Experiment gives unstrained AgCl (Fm-3m) a smallest direct gap of 5.1 eV (roughly, at an unstated temperature, from the absorption edge). We ran WC+SOC on rock-salt AgCl (Fm-3m) (+0.8% (111) biaxial strain) and found that its calculated min. direct gap is 2.960 eV.

When orthorhombic AlBN2 (Imm2) (uniaxial strain ε = +1.6% along [010]) is calculated with r²SCAN+D3(BJ), the calculated min. direct gap is 3.312 eV.

When an ultrathin sheet of ordered Ga0.5Al0.5Te (isotropic in-plane strain of +0.8%) is calculated with PBEsol+SOC, the calculated min. direct gap is 1.862 eV.

We ran LDA+U on Sr2TiSnO6 (I4/m) and found that its calculated min. direct gap is 3.209 eV.

When unstrained Tl2As2SnS6 (P-3) is measured, the band gap is 1.68 eV (powder, diffuse reflectance). We ran PBE on trigonal Tl2As2SnS6 (P-3) (-2.4% (0001) biaxial strain) and found that its calculated min. direct gap is 1.322 eV.

We ran PBEsol on InAl3N4 (Pm) and found that its calculated min. direct gap is 1.963 eV.

We ran HSE03 on tetragonal PbGeTi2O6 (I4mm) (-3% (001) biaxial strain) and found that its calculated min. direct gap is 3.600 eV.

We ran PBEsol on orthorhombic Na2GeO3 (Cmc21) and found that its calculated min. direct gap is 3.334 eV.